Within HSE06, CuAgSi2N2O2 (space group Pm) is found to have a volume of 13 Å³/atom.
Within HSE06, manganese chromium selenide (MnCr2Se4) (space group P-1) (remark: doubtful) is found to have a volume of 21 Å³/atom.
Within SG4, SbNbO4 (space group Cmc2_1) (-1.6% biaxial strain in the (001) plane) is found to have a volume of 14 Å³/atom. Measurements on unstrained SbNbO4 (Pna21) find a volume of 13.47 Å³/atom (diffraction).
hafnium platinum silicide (HfPtSi) (space group P-62m) was studied in PET-OMAD-S (machine-learned potential), where its volume equals 16 Å³/atom. In experiments on HfPtSi (Pnma), the volume is 15.91 Å³/atom (diffraction).
Within r²SCAN+SOC, SrAg5 intermetallic (space group F-43m) is found to have a volume of 21 Å³/atom. As measured, SrAg5 (P6/mmm) has a volume of 21.47 Å³/atom (diffraction).
Ca4PBiCl2 (space group P2/m) was studied in r²SCAN, where its volume equals 28 Å³/atom.
Within PET-OMat-S (machine-learned potential), Ca3S2Te (space group P-3m1) (-2.25% biaxial strain in the (0001) plane) is found to have a volume of 25 Å³/atom.
Within MACE-MPA-0 (machine-learned potential), magnesium orthosilicate (Mg2SiO4) (space group P-3m1) is found to have a volume of 11 Å³/atom. In the lab, Mg2SiO4 (Pnma) shows a volume of 10.37 Å³/atom (298 K, diffraction).
Within r²SCAN+D3(BJ), ZrTiSnS6 (space group P3m1) (-2% uniaxial strain along [11-20]) is found to have a volume of 21 Å³/atom.
tungsten dinitride (WN2) (space group Fd-3m) (+1.2% biaxial strain in the (001) plane) was studied in r²SCAN, where its volume equals 26 Å³/atom. When unstrained WN2 (R-3m) is measured, the volume is 13.18 Å³/atom (diffraction).
Within r²SCAN, ordered Ga0.8Al0.2P0.8Sb0.2 (space group Imm2) is found to have a volume of 22 Å³/atom.
Within rev-vdW-DF2, wurtzite BeSe (space group P63mc) is found to have a volume of 17 Å³/atom.
Ir2PtCu2Al3 intermetallic (space group Cmm2) was studied in vdW-DF3-opt2, where its volume equals 14 Å³/atom.
Within PET-MAD-S 1.6 (machine-learned potential), Cd2Zn2SSe3 (space group Amm2) is found to have a volume of 25 Å³/atom.
ordered Sn0.5Si0.5O2 (space group Cmmm) was studied in PBEsol, where its volume equals 10 Å³/atom.
Within WC, CaZn4Se4Te (space group Imm2) is found to have a volume of 26 Å³/atom.